Computed values

Within DFT (PBEsol), CdV4GaC2 (P-6m2) (remark: without LO-TO splitting) is found to have a highest-frequency Γ mode without LO–TO splitting of 730 cm^-1.

Within DFT (PBEsol), AlTaGe (P4/nmm) (remark: without LO-TO splitting) is found to have a highest-frequency Γ mode without LO–TO splitting of 357 cm^-1.

Within r2SCAN meta-GGA, SiO2 (I4/m) (remark: without LO-TO splitting) is found to have a highest-frequency Γ mode without LO–TO splitting of 985 cm^-1. Experiment gives SiO2 (rutile (stishovite), P42/mnm) a highest zone-centre phonon of 967 cm⁻¹ (Raman scattering).

Rb4LiI5 (R-3m) was studied in r2SCAN meta-GGA (remark: without LO-TO splitting), where its highest-frequency Γ mode without LO–TO splitting equals 206 cm^-1.

Fr$_{2}$KBiH$_{2}$F$_{4}$ (I4/mmm) was studied in r²SCAN+D3(BJ) (remark: without LO-TO splitting), where its highest-frequency Γ mode without LO–TO splitting equals 1285 cm^-1.

Within DFT (PBEsol), digallium pentatelluride (I4/m) (remark: without LO-TO splitting) is found to have a highest-frequency Γ mode without LO–TO splitting of 227 cm^-1.

Bi$_{4}$SeTe$_{5}$ (R-3m) (uniaxial [1-100] strain of +1.6%) was studied in rVV10 (remark: without LO-TO splitting), where its highest-frequency Γ mode without LO–TO splitting equals 138 cm^-1.

Hf2ZnN (P63/mmc) was studied in DFT (PBEsol) (remark: without LO-TO splitting), where its highest-frequency Γ mode without LO–TO splitting equals 557 cm^-1.

BiI₆InRb₂ (R-3) (biaxially strained by -3.6% in the (11-20) plane) was studied in DFT (PBEsol) (remark: without LO-TO splitting), where its highest-frequency Γ mode without LO–TO splitting equals 116 cm^-1.

BaNiPF (P4/nmm) was studied in MACE-MPA-0 (machine-learned potential) (remark: doubtful: it relaxed to a cell whose proportions differ from the given one's by over 8%; without LO-TO splitting), where its highest-frequency Γ mode without LO–TO splitting equals 405 cm^-1.

Within rVV10, BiY$_{3}$Se$_{6}$ (Pm) (remark: without LO-TO splitting) is found to have a highest-frequency Γ mode without LO–TO splitting of 210 cm^-1.

Mg$_{2}$ScSn (P4/mmm) ((001)-plane biaxial strain: -1.2%) was studied in WC (remark: without LO-TO splitting), where its highest-frequency Γ mode without LO–TO splitting equals 290 cm^-1.